formula & symmetry & system & functional & remark & result & measured \\
\hline
tetragonal Pb$_3$Zr$_2$Se$_7$ & I4/mmm & fixed Pb$_3$Zr$_2$S$_7$ cell & PBE & - & electronic DOS in a window of about ±0.4 eV centered on the Fermi energy 0.263 states/eV per atom & - \\
WTiV2O8 & Pm & - & RPBE & - & electronic DOS in a window of about ±0.4 eV centered on the Fermi energy 0.374 states/eV per atom; spin polarization ratio near the Fermi energy 73.33 %; max. atomic spin moment m$_s$ 1.531 μB & - \\
TiTe2 & Fd-3m & - & PBEsol & - & electronic DOS in a window of about ±0.4 eV centered on the Fermi energy 0.514 states/eV per atom & - \\
monoclinic Zr$_8$C$_3$N$_5$ & C2/m & C2/m configuration, 54% heteroatomic pairs & PBEsol & - & electronic DOS in a window of about ±0.4 eV centered on the Fermi energy 0.270 states/eV per atom; energy difference ΔE with respect to the Cm ordered configuration -9.597 meV/atom & - \\
WV2ReS8 & P-6m2 & at the lattice parameters of WMo2ReS8 & PBE+D3(BJ) & - & electronic DOS in a window of about ±0.4 eV centered on the Fermi energy 0.597 states/eV per atom & - \\
orthorhombic Co$_2$Ge & Pnma & - & PW91 & - & electronic DOS in a window of about ±0.4 eV centered on the Fermi energy 1.014 states/eV per atom; spin polarization ratio near the Fermi energy -18.54 %; max. atomic spin moment m$_s$ 0.599 μB & - \\
monoclinic HfNbV$_2$Se$_8$ & P2/m & - & SCAN & doubtful: the cells may differ in a second way, such as a distortion that only some of them made, so their differences needn't come from the stated change & electronic DOS in a window of about ±0.4 eV centered on the Fermi energy 0.354 states/eV per atom; spin polarization ratio near the Fermi energy 64.47 %; max. atomic spin moment m$_s$ 1.625 μB & - \\
Ti3Ta3C4N2 & P4mm & +1.2% shear strain between [110] and [001] & PBEsol & - & electronic DOS in a window of about ±0.4 eV centered on the Fermi energy 0.358 states/eV per atom & - \\
orthorhombic HfTaN$_2$ & Amm2 & +2% uniaxial strain parallel to [001] & r2SCAN & - & electronic DOS in a window of about ±0.4 eV centered on the Fermi energy 0.305 states/eV per atom; strain-induced change in total energy 6.840 meV/atom; uniaxial stress (+ tensile, − compressive) 9.813 GPa & - \\
monoclinic InVTe$_4$ & P2$_1$/m & spin-restricted & PBE+D3(BJ) & - & electronic DOS in a window of about ±0.4 eV centered on the Fermi energy 0.753 states/eV per atom; relative energy vs. FM start 127.2 meV per V atom & - \\
orthorhombic NbMo$_2$WS$_8$ & Imm2 & - & PBE+D3(BJ) & doubtful & electronic DOS in a window of about ±0.4 eV centered on the Fermi energy 0.230 states/eV per atom & - \\
monoclinic SbP$_5$As$_6$ & Cm & - & PBEsol & - & electronic DOS in a window of about ±0.4 eV centered on the Fermi energy 0.160 states/eV per atom & - \\
cubic Fe$_{13}$Sn$_3$ & Pm$\bar{3}$m & - & PBEsol & - & electronic DOS in a window of about ±0.4 eV centered on the Fermi energy 0.887 states/eV per atom; spin polarization ratio near the Fermi energy -25.46 %; max. atomic spin moment m$_s$ 2.625 μB & - \\
orthorhombic W$_3$C & Pnma & biaxially strained by -2.4% in the (010) plane, cell otherwise fixed & LDA & - & electronic DOS in a window of about ±0.4 eV centered on the Fermi energy 0.416 states/eV per atom; strain-induced change in total energy 42.30 meV/atom; average in-plane stress (tensile positive) -23.69 GPa & - \\
rhombohedral Sb & R$\bar{3}$m & - & WC & doubtful & electronic DOS in a window of about ±0.4 eV centered on the Fermi energy 0.183 states/eV per atom & - \\
tetragonal WMoIrO$_9$ & P4mm & under 3 GPa & PBE & doubtful: the average over energy may be far from the value at the Fermi level itself, and can even change the other way & electronic DOS in a window of about ±0.4 eV centered on the Fermi energy 0.285 states/eV per atom & - \\
orthorhombic As$_2$Te & Cmce & under 6 GPa & PBEsol & doubtful: the average over energy may be far from the value at the Fermi level itself, and can even change the other way & electronic DOS in a window of about ±0.4 eV centered on the Fermi energy 0.382 states/eV per atom & - \\
Mo4FeS8 & F-43m & - & PBEsol & - & electronic DOS in a window of about ±0.4 eV centered on the Fermi energy 0.637 states/eV per atom; spin polarization ratio near the Fermi energy -12.77 %; max. atomic spin moment m$_s$ 3.071 μB & - \\
orthorhombic FeIn$_2$ & Fmmm & - & PBEsol & - & electronic DOS in a window of about ±0.4 eV centered on the Fermi energy 0.750 states/eV per atom; max. atomic spin moment m$_s$ 2.109 μB & - \\
cubic Zr$_4$Co$_7$Ge$_6$ & Im$\bar{3}$m & +0.5% uniaxial strain parallel to [001] & LDA & - & electronic DOS in a window of about ±0.4 eV centered on the Fermi energy 0.558 states/eV per atom & - \\
monoclinic Ti$_5$MoN$_6$ & C2/m & -1.2% uniaxial strain parallel to [001] & WC & - & electronic DOS in a window of about ±0.4 eV centered on the Fermi energy 0.442 states/eV per atom & - \\
monoclinic VNb$_2$TaO$_8$ & P2/m & under biaxial strain of -1% in the (100) plane & PBEsol & - & electronic DOS in a window of about ±0.4 eV centered on the Fermi energy 0.444 states/eV per atom; spin polarization ratio near the Fermi energy 33.29 %; max. atomic spin moment m$_s$ 1.691 μB; strain-induced change in total energy 1.482 meV/atom; average in-plane stress (tensile positive) -2.160 GPa & - \\
L11 CoPt & R$\bar{3}$m & spin-polarized, FM & RPBE & - & electronic DOS in a window of about ±0.4 eV centered on the Fermi energy 1.102 states/eV per atom; spin polarization ratio near the Fermi energy -64.63 %; max. atomic spin moment m$_s$ 1.893 μB & CoPt (CuAuI type, P4/mmm): ordered moment 1.6 μB (for Co, atomically ordered) \\
trigonal La$_3$Ti$_2$AlO$_9$ & P$\bar{3}$m1 & [0001]–[11$\bar{2}$0] shear strain: +4.5% & PBE & - & electronic DOS in a window of about ±0.4 eV centered on the Fermi energy 0.380 states/eV per atom; spin polarization ratio near the Fermi energy 10.72 %; max. atomic spin moment m$_s$ 0.273 μB; strain-induced change in total energy 5.784 meV/atom; shear component of the stress tensor 3.519 GPa & - \\
trigonal BiGa$_3$Al$_2$N$_6$ & P3m1 & - & PBE+D3(BJ) & doubtful & electronic DOS in a window of about ±0.4 eV centered on the Fermi energy 0.211 states/eV per atom & - \\
cubic CoCu & Fd$\bar{3}$m & - & PBEsol & - & electronic DOS in a window of about ±0.4 eV centered on the Fermi energy 0.920 states/eV per atom; spin polarization ratio near the Fermi energy -63.19 %; max. atomic spin moment m$_s$ 1.635 μB & - \\
orthorhombic ordered Ba$_{0.75}$Sr$_{0.25}$Si$_2$ & Cmmm & under biaxial strain of -1.6% in the (001) plane & PBE & - & electronic DOS in a window of about ±0.4 eV centered on the Fermi energy 0.495 states/eV per atom & - \\
V4GaS8 & F-43m & - & r2SCAN & - & electronic DOS in a window of about ±0.4 eV centered on the Fermi energy 0.322 states/eV per atom; spin polarization ratio near the Fermi energy -30.62 %; max. atomic spin moment m$_s$ 1.310 μB & V4GaS8 (R3m): ordered moment 0.3 μB (for V, the larger of two sites' moments, at 1.5 K, by neutron diffraction, on a powder) \\
monoclinic NbTi$_3$O$_8$ & C2/m & biaxially strained by -3% in the (001) plane, cell otherwise fixed & PBEsol & doubtful & electronic DOS in a window of about ±0.4 eV centered on the Fermi energy 0.324 states/eV per atom & - \\
monoclinic Hf$_3$TiNb$_2$N$_6$ & C2/m & - & r2SCAN & - & electronic DOS in a window of about ±0.4 eV centered on the Fermi energy 0.342 states/eV per atom & - \\
orthorhombic TiIr$_2$NbO$_8$ & Cmmm & under 4 GPa & r2SCAN & - & electronic DOS in a window of about ±0.4 eV centered on the Fermi energy 0.271 states/eV per atom & - \\
ζ-Mn$_2$N & - & - & PW91 & - & electronic DOS in a window of about ±0.4 eV centered on the Fermi energy 0.896 states/eV per atom; spin polarization ratio near the Fermi energy 5.53 %; max. atomic spin moment m$_s$ 1.940 μB & ordered moment 1.6 μB (orthorhombic, for Mn, 120 K) \\